ZnCr2O4 (Fd-3m): theory against experiment

Density. Calculations give 5.27 g/cm³ with PBE, 5.38 g/cm³ with HSE06, 5.43 g/cm³ with r2SCAN+rVV10, 5.36 g/cm³ with r2SCAN+U and 5.39 g/cm³ with r2SCAN. Measurements give 5290 kg/m³, or 5.29 g/cm³ and 5.3 g/cm³ (spinel).

Thermal expansion at 300 K. Calculations give 4.9 10⁻⁶/K with r2SCAN, 4.2 10⁻⁶/K with PBEsol, quasi-harmonic to first order, 4.3 10⁻⁶/K with PBEsol, 4.8 10⁻⁶/K with r2SCAN, quasi-harmonic to first order, 5 10⁻⁶/K with r2SCAN+U, quasi-harmonic to first order, 4.7 10⁻⁶/K with a learned potential, quasi-harmonic to first order, on a structure that the potential relaxed and DFT didn't and 5.1 10⁻⁶/K with r2SCAN+U, fully quasi-harmonic. Experiment gives 8.72 10⁻⁶/K (spinel) and 7.1 10⁻⁶/K (spinel, listed for 800 °C).

Bulk modulus. Calculations give 200 GPa with r2SCAN, 178 GPa with PBE, 199 GPa with r2SCAN+U, 196 GPa with PBEsol, 214 GPa with LDA, 191 GPa with revTPSS, 181 GPa with revPBE+D3, 185 GPa with optB88-vdW, 166 GPa with revPBE, 166 GPa with BLYP, 207 GPa with SCAN, 200 GPa with HSE06, 202 GPa with PBE0 and 192 GPa with r2SCAN+U, Reuss's bound at 300 K. Experiment gives 183.1 GPa (spinel).